Computed values

Within DFT (PBE), ordered Ga0.5Al0.5P (No. 156) (uniaxial strain ∥ [0001]: +0.8%) is found to have a cell volume per atom of 20.9 A^3/atom.
ordered InAs0.5Sb0.5 (No. 156) (pressure: 4.5 GPa) was studied in DFT (PBEsol), where its cell volume per atom equals 28.8 A^3/atom.
Within DFT (PBE), InAlAsSb (R3m) is found to have a cell volume per atom of 29.7 A^3/atom.
Within DFT (PBE), gamma-ZrH (P42/mmc) (at 12 GPa) is found to have a cell volume per atom of 12.0 A^3/atom. Experiment gives ZrH (P42/mmc) at ambient pressure a volume of 13.01 Å³/atom (diffraction).
Within DFT-LDA, TiTa (Cmmm) is found to have a cell volume per atom of 16.5 A^3/atom.
Within DFT (PBE), NbW3AlN5 (P3m1) is found to have a cell volume per atom of 10.2 A^3/atom.
Within DFT-LDA, RbAgF3 (No. 221) (uniaxial strain ∥ [111]: +1%) is found to have a cell volume per atom of 15.5 A^3/atom. Experimentally, unstrained RbAgF3 (I4/mcm) has a volume of 16.94 Å³/atom (diffraction).
LiCH3S3 (Pna21) was studied in r2SCAN+D3(BJ), where its cell volume per atom equals 18.0 A^3/atom.
orthorhombic perovskite magnesium metagermanate (uniaxial strain ∥ [001]: -1.5%) was studied in DFT (PBEsol), where its cell volume per atom equals 9.2 A^3/atom. Measurements on unstrained MgGeO3 (C2/c) find a volume of 10.88 Å³/atom (293 K, diffraction).
Within DFT (PBEsol), SnSi2O6 (No. 15) is found to have a cell volume per atom of 12.2 A^3/atom.
Within DFT-LDA, InGa2P3 (Imm2) (at 2 GPa) is found to have a cell volume per atom of 20.8 A^3/atom.
CdZn3S2Se2 (No. 156) ((0001) in-plane biaxial strain of -1.2%) was studied in WC, where its cell volume per atom equals 21.7 A^3/atom.
Within DFT (r2SCAN), RuCoNi2Si8 (No. 10) ((001) in-plane biaxial strain of -1%) is found to have a cell volume per atom of 13.1 A^3/atom.
Within DFT (PBE), PbGe (No. 216) is found to have a cell volume per atom of 34.1 A^3/atom.
WCo3 (Pmmm) (no spin) was studied in DFT (PBEsol), where its cell volume per atom equals 11.3 A^3/atom. In experiments on WCo3 (P63/mmc), the volume is 11.69 Å³/atom (diffraction).
wurtzite magnesium telluride was studied in DFT (PBE), where its cell volume per atom equals 34.5 A^3/atom. When it is measured, the volume is 33.00 Å³/atom (diffraction).